1. Al$_{2}$TeS [No. 69], at 2 GPa: PET-OMAD-S (machine-learned potential) V/N 22.1 A^3/atom
2. Ni$_{4}$GeSi$_{3}$ [No. 36]: PBE V/N 12.6 A^3/atom
3. ZrCl$_{4}$ [No. 13], +1.2% uniaxial strain along [100]: PET-MAD-S 1.6+D3(BJ) (machine-learned potential) V/N 27.5 A^3/atom; vs observed: unstrained ZrCl4 (P2/c): volume 27.82 Å³/atom (diffraction)
4. PbGe$_{7}$ [No. 25]: SevenNet-l3i5 (machine-learned potential) modulus of rigidity (Hill average) 19.76 GPa, modulus of elasticity (Hill average) 52.76 GPa, Poisson's ratio (Hill) 0.335, longitudinal sound speed in the polycrystalline material 3.729 km s⁻¹, speed of sound (shear waves, polycrystal) 1.856 km s⁻¹, Debye temperature from elastic constants 209.6 K
5. Bi$_{2}$In$_{3}$K$_{3}$ [No. 187]: r²SCAN (remark: doubtful: the k-mesh, or the interpolation on it, may be too coarse) density ρ 4.766 g/cm³, mean nearest-neighbour distance 3.303 Å, lattice parameter along the a axis 5.744 Å, unit-cell edge length c 10.73 Å, mean radius of the first coordination shell around the indium site 3.664 Å
6. Ba2BiSbO6 [R-3]: LDA calculated direct band gap 2.695 eV
7. Zr$_{2}$VY [No. 156]: LDA (remark: doubtful: it includes the strain energy of another functional's geometry) formation energy from the elements 0.35 eV atom⁻¹
8. ZrAgS$_{2}$ [No. 160]: PET-OMat-S (machine-learned potential) lowest optical phonon frequency at Γ (imaginary shown as negative) 33.74 cm-1
9. Co3Cu [I4/mmm], +0.8% biaxial strain in the (110) plane: PBEsol magnetic moment 1.25 μB per atom
10. LiBaTeF [No. 129]: r²SCAN V/N 24.7 A^3/atom
11. Co$_{6}$LuGe$_{6}$ [No. 191]: PET-OMat-S (machine-learned potential) V/N 13.4 A^3/atom
12. Ti$_{2}$PbSrO$_{6}$ [No. 123], -1% uniaxial strain along [001]: r²SCAN (remark: doubtful) hole effective mass (harmonic mean over directions) 1.637 m_e
13. Pt$_{2}$CoRh [No. 12], -1% uniaxial strain along [001]: PBE magnetic moment 0.79 μB per atom
14. AlGaPSb [No. 156]: HSE06@PBE calculated direct band gap 0.949 eV
15. K3SbS4 [Cmc21], +1% biaxial strain in the (001) plane: PBE hole effective mass (harmonic mean over directions) 1.896 m_e, strain energy per atom 0.493 meV per atom, average in-plane normal stress (+ tensile, − compressive) 0.302 GPa
16. 2H graphite (C), +2% biaxial strain in the (0001) plane: LDA V/N 8.8 A^3/atom; vs observed: unstrained C (P63/mmc): volume 8.82 Å³/atom (diffraction)
17. GeSi$_{2}$O$_{6}$ [No. 5], -1.2% uniaxial strain along [001]: MACE-MPA-0 (machine-learned potential) V/N 13.5 A^3/atom
18. GaIn$_{2}$Cu$_{3}$Se$_{6}$ [No. 115], +1% biaxial strain in the (001) plane: PBE0 calculated electronic band gap 1.35 eV
19. Sn$_{2}$Zn$_{2}$Se$_{3}$Te$_{3}$ [No. 8]: RPBE+D3 (remark: doubtful) density of states within about 0.2 eV of the Fermi energy 0.352 states/eV per atom
20. Al$_{9}$Ta$_{2}$Ti [No. 69]: r²SCAN density of states within about 0.4 eV of the Fermi energy 0.248 states/eV per atom
21. GaIn$_{3}$Se$_{2}$S$_{2}$ [No. 156], -1.5% biaxial strain in the (0001) plane: PBE+D3(BJ) lattice parameter along the a axis 3.828 Å, unit-cell edge length c 16.44 Å, density ρ 5.064 g/cm³, mean nearest-neighbour distance 2.539 Å, shortest Se nearest-neighbour distance 2.496 Å, maximum distance from Se to its first-shell neighbors 2.619 Å
22. NiPdPtFe [No. 47]: SevenNet-0 (machine-learned potential) incompressibility 146 GPa
23. carobbiite (KF), -2% uniaxial strain along [001]: revPBE+D3(BJ) (remark: doubtful) hole effective mass (harmonic mean over directions) 2.801 m_e
24. SrAl2TiO6 [I-42m]: SCAN electron effective mass m* 1.40 m_e
25. TiRuNi2Si8 [Cmmm]: revPBE density of states within about 0.4 eV of the Fermi energy 0.319 states/eV per atom
26. rhombohedral AlLaO$_{3}$ [No. 167], +2.25% uniaxial strain along [11-20]: r²SCAN (remark: without LO-TO splitting) maximum zone-center phonon frequency (no LO-TO splitting) 752 cm-1
27. CaCl2-type CaBr2 [Pnnm], +1.2% biaxial strain in the (100) plane: PBEsol lattice parameter along the a axis 6.414 Å, b lattice parameter 6.933 Å, unit-cell edge length c 4.356 Å, density ρ 3.427 g/cm³, mean nearest-neighbour distance 2.881 Å, shortest Ca nearest-neighbour distance 2.881 Å; vs observed: CaBr2 (Pnnm): a = 6.584, b = 6.871, c = 4.342 Å (diffraction, on the paper's own axes); unstrained CaBr2 (rhombic, Pnnm): density 3.38 g/cm³
28. Ag$_{2}$Zr [No. 139]: PBE V/N 19.2 A^3/atom
29. Sn$_{2}$GeP$_{4}$ [No. 11]: PET-OMAD-S (machine-learned potential) (remark: without LO-TO splitting) maximum zone-center phonon frequency (no LO-TO splitting) 389 cm-1
30. SiO2 [Ama2], -2% biaxial strain in the (100) plane: LDA (remark: doubtful) hole effective mass (harmonic mean over directions) 4.312 m_e
31. YVO4 [Cmmm], at 7.5 GPa: PBE0 calculated electronic band gap 2.75 eV; vs observed: YVO4 (I41/amd) at ambient pressure: band gap 3.8 eV
32. Lu2GaScO6 [P4/mmm], at 10 GPa: LDA lattice parameter along the a axis 3.783 Å, unit-cell edge length c 7.461 Å, density ρ 8.717 g/cm³, mean nearest-neighbour distance 2.008 Å, average nearest-neighbor distance at the 12-coordinate Lu site 2.663 Å